1. Mn4N (tetramanganese nitride) (space group No. 221): SevenNet-0 (machine-learned potential) V/N 10 Å³ per atom [expt.: volume 11.57 Å³/atom (diffraction)]
2. Ge3C (space group No. 160): r²SCAN V/N 17 Å³ per atom
3. Ca2Ti2MnO8 (space group No. 12): PET-OMat-S (machine-learned potential) V/N 12 Å³ per atom
4. 2H-tungsten diselenide, +3% (0001) biaxial strain: PBE0@PBE theoretical bandgap energy 1.9 eV [expt.: unstrained WSe2 (P63/mmc): band gap 1.22 eV (indirect)]
5. Y2GaAlO6 (space group No. 187): mBJ theoretical bandgap energy 5.0 eV
6. Ga5AlP6 (space group No. 8), under biaxial strain of +4.5% in the (001) plane, other dimensions fixed: HSE06@PBE theoretical bandgap energy 1.8 eV
7. ZnB4Pb (space group No. 47): optB88-vdW (remark: doubtful: it relaxed to a cell whose proportions differ from the given one's by over 8%) density of states N(E) averaged over approximately E_F ± 0.2 eV 0.315 states/eV per atom
8. Sc2Te3 (scandium(III) telluride), nanosheet: GGA-PBEsol theoretical bandgap energy 0.4 eV
9. WNb (space group No. 65): r²SCAN V/N 17 Å³ per atom
10. LiAg3 (space group I4/mmm), +1% biaxial strain in the (001) plane: SCAN density of states N(E) averaged over approximately E_F ± 0.2 eV 0.278 states/eV per atom, Fermi-surface average of v_F 11.26 10⁵ m/s
11. ScB2N3 (space group No. 194), in the AlB2N3 lattice: rev-vdW-DF2 average nearest-neighbor distance 1.598 Å, average nearest-neighbor distance at the 3-coordinate Sc site 1.598 Å
12. In3Ga5N4As4 (space group No. 156), [1-100] axis strained uniaxially by +1.5%: GGA-PBE V/N 19 Å³ per atom
13. In2AlP2As (space group No. 156): GFN1-xTB (tight binding) minimum optical phonon frequency ω_min at the Γ point (imaginary modes negative) 24.43 cm^-1
14. LaYAl2O6 (space group R32), +3.6% uniaxial strain along [11-20], other dimensions held: PET-MAD-S 1.6+D3(BJ) (machine-learned potential) (remark: doubtful: the cells may differ in a second way, such as a distortion that only some of them made, so their differences needn't come from the stated change) strain energy per atom 12.27 meV atom⁻¹
15. Al8C3Sn3 (space group No. 12): GGA-PBEsol density of states N(E) averaged over approximately E_F ± 0.4 eV 0.256 states/eV per atom
16. InAlO3 (space group Cm), +1.6% biaxial strain in the (010) plane, other dimensions held: GGA-PBEsol strain energy per atom 5.746 meV atom⁻¹, ⟨σ_∥⟩ (tension positive) 5.439 GPa